Simulation summary

Q: What does HSE06@PBE give for the (11-20) Cd1 Hg1 S3 Zn1 surface (P3m1, trigonal) (film thickness 6.0 Å)?
A: The theoretical energy gap is 2.55 eV.

Task: estimate the PBEsol result for W at the Mo position (WMo) (site 2 of 2) in Mo2 N2 Ru1 Ti1 (Imm2, orthorhombic) (10% W doping).
Answer: lattice parameter a 4.178 Å, unit cell dimension b 4.180 Å, cell length c 7.938 Å, average bond length at the dopant site (3 nearest neighbors) 2.094 Å and relative variation of the volume per atom 0.129 %

Task: estimate the PET-OMat-S (machine-learned potential) result for Co2 Ge1 Ni1 Si1 (P-6m2, hexagonal).
Answer: formation energy from the elements -0.27 eV per atom

Q: What does PBEsol give for a (100)-cut slab of In1 N2 Sc1 (slab thickness ca. 10 Å, Miller indices {110} in the underlying cubic lattice, Y substitution at the outermost Sc positions)?
A: The ionization potential (IP) is 3.51 eV.

Q: What does PBE give for the (100) Pd1 Pt1 Si2 surface (Pmn21, orthorhombic) (film thickness 10.6 Å)?
A: The electron work function is 4.84 eV.

In the lab, bulk InN (P63mc) shows a band gap of 0.7 eV (300 K, direct).
Q: What does HSE06 give for the (11-20) w-indium mononitride surface (film thickness 7.1 Å)?
A: The theoretical energy gap is 1.29 eV.

Task: estimate the r²SCAN result for the (11-20) Cd5 S3 Se1 Te1 surface (R3m, rhombohedral) (film thickness 4.2 Å).
Answer: E_vac − E_CBM 3.60 eV

Task: estimate the PBE result for the (001) surface of CdSbS2Cl (Pnma) (6.4 Å film).
Answer: E_vac − E_CBM 4.39 eV

Task: estimate the rVV10 result for Ga4TeSe2S (Cm).
Answer: bulk modulus B 30 GPa

Task: estimate the SevenNet-l3i5 (machine-learned potential) result for Cd2 Hg1 Mg1 O6 Zn2 (Cm, monoclinic).
Answer: shear sound speed (polycrystalline) 1.983 km/s and Debye temperature (elastic) 272.0 K

Q: What does LAK give for Hf3 O8 Zr1 (P-42m, tetragonal) (remark: doubtful: it includes the strain energy of another functional's geometry)?
A: The formation energy from the elements is -3.87 eV per atom.

Q: What does r²SCAN give for a neutral Sr vacancy in cubic SrF2 (Fm-3m) (24-atom cell, F-rich)?
A: The formation enthalpy is 2.43 eV.

Q: What does PBEsol give for C at the N position (CN) (site 1 of 2) in β-trisilicon tetranitride (3.12% C doping)?
A: The lattice parameter a is 7.660 Å, the cell length c is 2.907 Å, the average bond length at the dopant site (3 nearest neighbors) is 1.808 Å and the relative variation of the volume per atom is 0.706 %.

Q: What does PET-OMAD-S (machine-learned potential) give for the (100) B27 titanium monosilicide surface (film thickness 6.5 Å)?
A: The surface energy σ is 2.50 J m⁻².

Q: What does PBEsol give for Al1 Ga1 N3 Sc1 (I4mm, tetragonal)?
A: The cell volume per atom is 9.7 Å3/atom.

Task: estimate the PET-MAD-S 1.6 (machine-learned potential) result for the (101) Ge4 Pt1 surface (P4/nbm, tetragonal) (film thickness 3.8 Å).
Answer: surface energy σ 0.55 J m⁻²

Q: What does r²SCAN give for a neutral Si vacancy (next to 1 Si and 3 Sn) in SnSi3 (P-6m2) (32-atom cell)?
A: The N(E) within ~0.4 eV of EF is 0.172 states/eV per atom.

Q: What does r²SCAN give for a neutral missing Si atom (VSi) (site 1 of 5) in Si13 Sn1 (R3, rhombohedral) (periodic cell with 42 atoms)?
A: The average displacement of first-nearest-neighbor atoms away from the defect site is -0.313 Å and the maximum host-atom displacement is 0.921 Å.

Task: estimate the PBEsol result for Sb at the Ge position (SbGe) (site 1 of 2) in C1 Ge2 Si3 (P3m1, trigonal) (sublattice concentration 1/8).
Answer: N(E) within ~0.4 eV of EF 0.178 states/eV per atom

Q: What does PBE give for a 2D sheet of chromium phosphorus tetrasulfide (CrPS4)?
A: The E_vac − E_CBM is 4.86 eV.

Task: estimate the PBEsol result for a neutral As vacancy in Cd2AsP3 (C2) (24-atom cell).
Answer: maximum host-atom displacement 0.653 Å

Q: What does PBE give for vanadium at the Zr position (site 2 of 2) in Hf1 O8 Zr3 (Pmm2, orthorhombic) (sublattice concentration 1/12)?
A: The energy of substitution is 3.71 eV.

Q: What does HSE03 give for a sheet of H2FeO2 (P-3m1) (2 layers) (remark: doubtful)?
A: The net magnetization is 0.80 μB per atom.

When GaAs (F-43m) is measured, the volume is 22.59 Å³/atom (diffraction).
Q: What does LDA give for zinc-blende gallium monoarsenide?
A: The cell volume per atom is 22.0 Å3/atom.

Q: What does PBE give for a neutral Si antisite on the Ge site (SiGe) (site 3 of 8) in Ge2 Si1 (P3m1, trigonal) (36-atom supercell, Si-rich conditions)?
A: The formation enthalpy is 0.07 eV.

When MgGeO3 (phase not stated) is measured, the formation enthalpy is -1208.3 kJ/mol (298 K).
Task: estimate the PBE result for ilmenite-type MgGeO3 (R-3).
Answer: formation energy from the elements -2.03 eV per atom

Experiment gives SnO (P4/nmm) an optical gap of 4.2 eV (nanostructure, 1 layer, electron energy-loss onset).
Q: What does HSE06@PBE give for a 2D sheet of tin(II) oxide (SnO) (Pmn21, orthorhombic) (3 ML)?
A: The theoretical energy gap is 2.53 eV.

Q: What does r²SCAN give for Bi at the Sn position (BiSn) in a sheet of stannic selenide (SnSe2) (14.3% Bi doping)?
A: The net spin magnetization integrated over the cell is 1 Bohr magnetons and the maximum site-projected spin moment is 0.086 Bohr magnetons.

Q: What does PBE give for C5 Ge4 Sn1 (F222, orthorhombic)?
A: The cell volume per atom is 13.1 Å3/atom.

Task: estimate the LDA result for the (11-20) surface of GaAlN2 (P3m1) (6.3 Å film).
Answer: theoretical energy gap 2.11 eV

Q: What does PBE+D3(BJ) give for a neutral missing S atom (VS) (site 4 of 4) in Mo3 Nb1 S8 (Pmm2, orthorhombic) (periodic cell with 24 atoms)?
A: The average displacement of first-nearest-neighbor atoms away from the defect site is -0.019 Å and the maximum host-atom displacement is 0.046 Å.

Q: What does AM05 give for the (110) H1 I1 Na1 Rb1 surface (P4mm, tetragonal) (film thickness 6.1 Å)?
A: The E_vac − E_CBM is 0.63 eV.